First-principles data

PBE0 run on Al2Ga2O8Si (space group No. 12) finished: calculated smallest direct gap = 6.272 eV
HSE06@PBE run on rutile-type ZrO2 (space group P42/mnm) finished: calculated smallest direct gap = 5.626 eV [experimental value: ZrO2 (monoclinic, P21/c): smallest direct gap 5.3 eV (electron energy loss spectroscopy)]
hybrid DFT (HSE06) run on ordered Sc0.5Al0.5N (space group No. 156) finished: calculated smallest direct gap = 4.615 eV
HSE06+D3(BJ) run on AsGeSe (space group No. 52), 2D sheet, thickness of 3 layers finished: calculated smallest direct gap = 2.426 eV
DFT (r2SCAN) run on CdPbSSe (space group No. 160), (11-20) slab, slab thickness = 10.6 Å finished: calculated smallest direct gap = 2.162 eV
DFT (PBEsol) run on H4NBr (space group P-43m), (110) surface, 5.6 Å film finished: calculated smallest direct gap = 3.898 eV
PBE+D3 run on trimagnesium diphosphide (space group No. 224), (111) slab, slab thickness = 13.9 Å finished: calculated smallest direct gap = 1.312 eV [experimental value: bulk Mg3P2 (Ia-3): band gap 1.6 eV (approximate value)]
SCAN run on yttrium orthoniobate (space group No. 13), (001) slab, slab thickness = 7.9 Å finished: calculated smallest direct gap = 4.116 eV [experimental value: bulk YNbO4 (C2/c): band gap 4.1 eV (powder, absorption edge and luminescence excitation)]
hybrid DFT (HSE06) run on Cu2WS4 (space group P-42m), sheet, 4 layers finished: calculated smallest direct gap = 2.375 eV
hybrid DFT (HSE06) run on Cd4SSeTe2 (space group No. 160), (11-20) slab, slab thickness = 11.0 Å finished: calculated smallest direct gap = 1.982 eV
HSE06@PBE run on Bi2OS2 (space group P4/nmm), sheet, 1 layer finished: calculated smallest direct gap = 1.284 eV [experimental value: Bi2OS2 (P4/nmm): optical gap 0.99 eV (from a Tauc plot that assumes a direct transition, at an unstated temperature, by diffuse reflectance, on a powder)]
HSE03 run on TiGeO4 (space group Cmmm) finished: calculated smallest direct gap = 2.530 eV
PBE+D3(BJ) run on BiSbSeTe2 (space group No. 6) (remark: doubtful: the gap is so narrow that the bands may be crossed or inverted) finished: calculated smallest direct gap = 0.136 eV
HSE06@PBE run on PbSnSTe (space group R3m), (11-20) surface, 4.4 Å film finished: calculated smallest direct gap = 1.926 eV
HSE06@PBE run on AlGaS3 (space group No. 12), (100) slab, slab thickness = 15.1 Å finished: calculated smallest direct gap = 2.655 eV
rVV10 run on chalcopyrite CGSe (space group No. 122), (110) slab, slab thickness = 7.9 Å finished: calculated smallest direct gap = 1.010 eV [experimental value: bulk CuGaSe2 (I-42d): band gap 1.68 eV (bulk)]